Crystal, Symmetry, experiment, Functional, Volume [Å³/atom]
Ni(NH₃)₆(I₃)₂, "C2/c, No. 15", -, r²SCAN+U+rVV10, 15.4
HgFe2S2, I4/mmm, -, r²SCAN+rVV10, 21.5
Ca₂Al₃Si, "R-3m, No. 166", -, DFT (r2SCAN), 20.2
Li₃Cd₂PtO₆, "C2/m, No. 12", -, DFT (r2SCAN), 10.9
Sc₄SnTe₃, "I4/mmm, No. 139", -, r²SCAN+rVV10, 25.2
Tl3BiSb2Te6, C2/m, -, r²SCAN+rVV10, 33.8
FeNi14Sb, P4/mmm, -, DFT (r2SCAN), 11.1
C₁₈H₂₄I₂, "P-1, No. 2", "volume = 8.71 Å³/atom (100 K, diffraction)", r²SCAN+rVV10, 8.5